Calculated properties

As measured, Y1.5In0.5O3 (alloy, Ia-3) has a band gap of 4.7 eV (film, UV-vis transmission). At the DFT-r2SCAN level, Y3InO6 (space group #148) shows a calculated band gap of 4.23 eV.
At the DFT-HSE06 level, Mg2Cr3O8 (space group #186) shows a calculated band gap of 2.09 eV.
According to DFT-HSE06, Cs3OBr (space group Pm-3m) has a calculated band gap of 1.46 eV.
According to DFT-HSE06, Sc3GaO6 (space group #148) has a calculated band gap of 6.26 eV.